Computed values

DFT (PBEsol) predicts that L12 Cu3Ag (Pm-3m) (remark: doubtful) has a mean Fermi speed of 8.630 10⁵ m/s.
revTPSS gives a two-dimensional (2D) nanosheet of SnScSbTe4 a conduction-band effective mass of 0.19 m₀.
MACE-MPA-0 (machine-learned potential) gives WNb6 (Fmmm) (+1.2% uniaxial strain along [100]) a mean atomic volume of 18.0 Å³ per atom.
PBE+D3(BJ) predicts that LiInNCl (R3m, rhombohedral) has a formation energy of -0.72 eV atom⁻¹.
r2SCAN meta-GGA gives CdMnSeTe (R3m, rhombohedral) (non-spin-polarized) a computed VBM–CBM gap of 0.00 eV.
DFT-LDA gives Cs2RbBiF6 (Fm-3m, cubic) a conduction-band effective mass of 0.97 m₀.
DFT (PBE) gives Pb2ZrTiO6 (Pmm2) (-0.75% biaxial strain in the (100) plane) a length of lattice vector a of 4.090 Å, a b-axis lattice constant of 5.733 Å, a lattice constant c of 5.899 Å, a mass per unit volume of 7.799 g/cm3, a mean NN distance of 2.053 Å and a shortest Pb–neighbor distance in the first coordination shell of 2.373 Å.
PET-OMat-S+D3(BJ) (machine-learned potential) predicts that In2B3N4P (Imm2, orthorhombic) (remark: without LO-TO splitting) has a highest-frequency Γ mode without LO–TO splitting of 909 cm⁻¹.
DFT (PBE) gives SrPbZrTiO6 (F-43m, cubic) (+1.2% biaxial strain parallel to (001)) (remark: doubtful) a conduction-band effective mass of 0.72 m₀.
DFT (PBE) gives Hg2SSe (P3m1, trigonal) (-2.4% biaxial strain parallel to (0001)) a length of lattice vector a of 4.224 Å, a lattice constant c of 21.68 Å, a mass per unit volume of 7.619 g/cm3, a mean NN distance of 2.607 Å, a shortest Hg–neighbor distance in the first coordination shell of 2.562 Å and a longest Hg–neighbour distance in the first coordination sphere of 2.693 Å.
PBE+D3(BJ) gives Ca3BiTaO7 (I4mm, tetragonal) (at 0.5 GPa) a length of lattice vector a of 3.858 Å, a lattice constant c of 25.74 Å, a mass per unit volume of 5.394 g/cm3, a mean NN distance of 2.101 Å, a shortest Ta–neighbor distance in the first coordination shell of 1.925 Å and a longest Ta–neighbour distance in the first coordination sphere of 2.077 Å.
GFN1-xTB (tight binding) predicts that GeSi7C8 (P3m1, trigonal) has a mean atomic volume of 11.4 Å³ per atom.
MEAM (force field) gives carborundum (R-3m, rhombohedral) (uniaxially strained by +1.6% along [11-20]) a strain energy Es of 2.922 meV/atom and a uniaxial stress (+ tensile, − compressive) of 5.900 GPa.
PET-OMat-S (machine-learned potential) predicts that In3GaAsSb3 (Pmm2, orthorhombic) (uniaxially strained by -0.8% along [010]) has a mean atomic volume of 33.0 Å³ per atom.
DFT (PBEsol) predicts that beta-tin-type InSb (I-4m2) (-0.5% biaxial strain in the (001) plane) has a mean atomic volume of 26.6 Å³ per atom. As measured, unstrained InSb (F-43m) has a volume of 34.12 Å³/atom (diffraction).
rev-vdW-DF2 predicts that Sc4Co7Ge6 (Im-3m, cubic) has a density of electronic states g(E) within roughly 0.4 eV on either side of the Fermi level of 0.577 states/eV per atom.
DFT-LDA gives MoAs (I41md) an elastic tensor component C13 of 158.7 GPa, an elastic tensor component C33 of 270.4 GPa and an elastic tensor component C44 of 86.25 GPa.
DFT (PBE) gives La2GaAlO6 (P4/mmm, tetragonal) (remark: doubtful) a harmonic average of the effective mass of holes over crystal directions of 0.872 m₀.
DFT (PBEsol) gives WSiC2 (P3m1, trigonal) (+0.75% biaxial strain parallel to (0001)) (remark: without LO-TO splitting) a highest-frequency Γ mode without LO–TO splitting of 762 cm⁻¹.
HSE06@PBE predicts that In4Se3S (P3m1) has a computed Eg (direct) of 0.998 eV.
DFT (PBEsol) predicts that Ca5CdO6 (Cm, monoclinic) (remark: doubtful) has a harmonic average of the effective mass of holes over crystal directions of 2.066 m₀.
DFT (PBEsol) gives a sheet of PbI2 (+1% biaxial strain in its plane) a mean NN distance of 3.221 Å, a distance between the outermost atomic planes of 3.671 Å, a shortest Pb–neighbor distance in the first coordination shell of 3.221 Å and a longest Pb–neighbour distance in the first coordination sphere of 3.221 Å.
PET-MAD-S 1.6+D3(BJ) (machine-learned potential) gives YCuTe2 (P3m1, trigonal) a mean atomic volume of 27.5 Å³ per atom.
r2SCAN+D3(BJ) gives Cs2CdF2Cl2 (P4/mmm) a harmonic average of the effective mass of holes over crystal directions of 1.156 m₀.
optB88-vdW gives IrZn (P63/mmc) (on the lattice of IrSn) (remark: doubtful) a density of electronic states g(E) within roughly 0.2 eV on either side of the Fermi level of 1.446 states/eV per atom and a mean Fermi speed of 2.958 10⁵ m/s.
r2SCAN meta-GGA predicts that Cr3Ni9O16 (P-4m2, tetragonal) has a net spin moment of 0.24 μB/atom.
HSE06@PBE predicts that RbHgF3 (Pm-3m, cubic) (+3% biaxial strain parallel to (001)) has a computed Eg (direct) of 4.634 eV.
DFT (PBEsol) gives NaLiS2 (P3m1) a harmonic average of the effective mass of holes over crystal directions of 1.409 m₀.
rVV10 gives LuSnPBr (R3m, rhombohedral) (uniaxially strained by +1.5% along [0001]) a length of lattice vector a of 3.867 Å, a lattice constant c of 26.27 Å, a mass per unit volume of 5.923 g/cm3, a mean NN distance of 2.811 Å, a shortest Br–neighbor distance in the first coordination shell of 2.923 Å and a longest Br–neighbour distance in the first coordination sphere of 2.923 Å.
DFT (PBEsol) gives Ge3SiO8 (R-3) (+2.4% biaxial strain in the (0001) plane, other dimensions held) (remark: without LO-TO splitting) a highest-frequency Γ mode without LO–TO splitting of 694 cm⁻¹.
DFT (PBEsol) predicts that Cs2LiBiBr6 (Fm-3m, cubic) has a static k value of 16.4.
PBEsol+D3(BJ) predicts that a two-dimensional (2D) nanosheet of antimony tritelluride has an ionization potential (IP) of 4.95 eV.